[PBEsol] HfZr3Ga4Sb4 (I4mm): lowest zone-center optical phonon frequency (negative if imaginary) = 61.05 cm-1
[PBEsol] InAl5As3Sb3 (P3m1): lowest zone-center optical phonon frequency (negative if imaginary) = 31.98 cm-1
[PET-MAD-S 1.6 (machine-learned potential)] ordered Sn0.1Ge0.3Si0.6 (Imm2), +1.5% biaxial strain in the (100) plane: lowest zone-center optical phonon frequency (negative if imaginary) = 60.75 cm-1
[SevenNet-0+D3(BJ) (machine-learned potential)] SiO2 (silica) (C2), -1.6% biaxial strain in the (010) plane: lowest zone-center optical phonon frequency (negative if imaginary) = 35.56 cm-1
[PET-OMat-S (machine-learned potential)] kesterite Ag2ZnSnTe4, +0.75% biaxial strain in the (001) plane: lowest zone-center optical phonon frequency (negative if imaginary) = 30.11 cm-1
[PET-OMat-S (machine-learned potential)] Sr2Ir2InSi (P4mm): lowest zone-center optical phonon frequency (negative if imaginary) = 86.17 cm-1
[PBEsol+SOC] In2Al2AsBi3 (P3m1), on the lattice of In2Al2AsSb3: lowest zone-center optical phonon frequency (negative if imaginary) = 10.67 cm-1
[PBEsol] wurtzite indium arsenide (P6_3mc), -3% biaxial strain in the (0001) plane: lowest zone-center optical phonon frequency (negative if imaginary) = 38.06 cm-1, isotropic average of the lattice thermal conductivity tensor at 300 K = 17.56 W/m-K, basal-plane (⊥ c) lattice thermal conductivity at T = 300 K = 15.87 W/m-K, lattice thermal conductivity parallel to c (300 K) = 20.94 W/m-K, isotropic average of the lattice thermal conductivity tensor at 300 K in the absence of isotopic disorder = 17.59 W/m-K [observed: InAs (P63mc): thermal conductivity 14 W/(m K) (nanostructure, 70 nm, along c, 295 K, 3-omega on suspended single nanowires)]
[PET-MAD-S 1.6 (machine-learned potential)] GeSi5C5Sn (P3m1), +1.6% biaxial strain in the (0001) plane: lowest zone-center optical phonon frequency (negative if imaginary) = 81.65 cm-1
[HSEsol] HfPt2Ag (I4/mmm): lowest zone-center optical phonon frequency (negative if imaginary) = 121.9 cm-1
[r²SCAN] MoNiAl2 (Fm-3m), +2% biaxial strain in the (001) plane: lowest zone-center optical phonon frequency (negative if imaginary) = 175.2 cm-1
[r²SCAN] BaMgCd (P-6m2): lowest zone-center optical phonon frequency (negative if imaginary) = 77.04 cm-1
[r²SCAN] InAl2N3 (Imm2), +1.2% biaxial strain in the (001) plane: lowest zone-center optical phonon frequency (negative if imaginary) = 174.1 cm-1, isotropic average of the lattice thermal conductivity tensor at 300 K = 78.12 W/m-K, isotropic average of the lattice thermal conductivity tensor at 300 K in the absence of isotopic disorder = 78.48 W/m-K
[MACE-MPA-0 (machine-learned potential)] RuPd5 (P-62m), +1.5% uniaxial strain along [11-20]: lowest zone-center optical phonon frequency (negative if imaginary) = 73.37 cm-1
[HSEsol] LiAgAl2Se4 (I-4): lowest zone-center optical phonon frequency (negative if imaginary) = 49.83 cm-1
[PET-OMAD-S (machine-learned potential)] WTaAl2 (Cmmm): lowest zone-center optical phonon frequency (negative if imaginary) = 34.58 cm-1
[PET-MAD-S 1.6 (machine-learned potential)] ordered ZnS0.75Se0.25 (I4/mmm): lowest zone-center optical phonon frequency (negative if imaginary) = 33.23 cm-1
[PET-MAD-S 1.6 (machine-learned potential)] LuTiN2 (R-3m): lowest zone-center optical phonon frequency (negative if imaginary) = 173.2 cm-1
[PBEsol] CuAu-ordered GaAlN2 (P-4m2): lowest zone-center optical phonon frequency (negative if imaginary) = 251.5 cm-1, isotropic average of the lattice thermal conductivity tensor at 300 K = 135.6 W/m-K, basal-plane (⊥ c) lattice thermal conductivity at T = 300 K = 148.2 W/m-K, isotropic average of the lattice thermal conductivity tensor at 300 K in the absence of isotopic disorder = 144.5 W/m-K
[WC] ordered Mg0.5Cd0.5Se (P4/mmm): lowest zone-center optical phonon frequency (negative if imaginary) = 48.97 cm-1
[PBEsol] RbNaZn2Bi2 (P-3m1): lowest zone-center optical phonon frequency (negative if imaginary) = 42.29 cm-1
[r²SCAN] Ti4Ta4CrMo (P-1), -3.6% biaxial strain in the (001) plane: lowest zone-center optical phonon frequency (negative if imaginary) = 80.73 cm-1
[r²SCAN] Rb2In2PbSn (P4mm), +1.8% shear strain between [001] and [110]: lowest zone-center optical phonon frequency (negative if imaginary) = 26.62 cm-1
[HSE06] SnCdSeTe (Pm), on the lattice of SnGeSeTe: lowest zone-center optical phonon frequency (negative if imaginary) = 25.07 cm-1